Computed values

Calculations on Rb2ClBr in P4/mmm, No. 123 (+3% isotropic strain within the (001) plane) with PET-OMAD-S (machine-learned potential) yield an atomic volume of 33.2 Å^3/atom. Experimentally, Si3N4 (amorphous) has an electron mass of 0.5 m_e (film, approximate value). With GLLB-SC, we obtain for gamma-Si3N4 in Fd-3m, No. 227 a m_e* of 0.41 m₀. With PET-OMat-S (machine-learned potential), we obtain for HfZrCN in P4/mmm, No. 123 a Hill shear modulus of 166.1 GPa, an aggregate Young's modulus Y (VRH) of 404.1 GPa, a c11 of 449.1 GPa, a c12 of 156.4 GPa, a c13 of 103.4 GPa and a c33 of 513.9 GPa. With PBE, we obtain for Zr3Ag4Ge2 in P-62m, No. 189 (-2% isotropic strain within the (0001) plane) an average DOS within approximately ±0.2 eV of the Fermi level of 0.417 states/eV per atom, an E_strain of 3.141 meV per atom and an average in-plane normal stress (+ tensile, − compressive) of -1.670 GPa. Calculations on NiFe in R-3m, No. 166 (+1% isotropic strain within the (0001) plane) with PBEsol (remark: doubtful) yield an E_strain of 2.569 meV per atom. With PBE, we obtain for zinc-blende InAs in F-43m (+2.25% biaxial strain in the (110) plane, other dimensions held) a mean NN distance of 2.705 Å, a shortest center-to-vertex distance in the As coordination polyhedron of 2.705 Å and a maximum distance from As to its first-shell neighbors of 2.722 Å. Experimentally, Zr (P6/mmm) has a Poisson's ratio of 0.311 (ultrasonic velocities), a longitudinal speed of sound of 4.996 km/s (polycrystal, ultrasonic interferometry at about 7-11 GPa), a transverse speed of sound of 2.616 km/s (polycrystal, ultrasonic interferometry at about 7-11 GPa) and a Debye temperature of 306.1 K (polycrystal, from elastic constants, from ultrasonic speeds at about 7-11 GPa). Calculations on ω-Zr in P6/mmm, No. 191 with PET-MAD-S 1.6 (machine-learned potential) yield a c44 of 32.08 GPa, a Poisson's ratio from the Hill-averaged bulk and shear moduli of 0.272, a polycrystalline P-wave velocity of 4.814 km/s, a transverse elastic wave velocity in the polycrystal of 2.693 km/s and a θ_D from elastic constants of 312.8 K. With PBE, we obtain for Li2PbTiO4 in I-4m2 (at 2 GPa) a calculated direct band gap of 1.442 eV.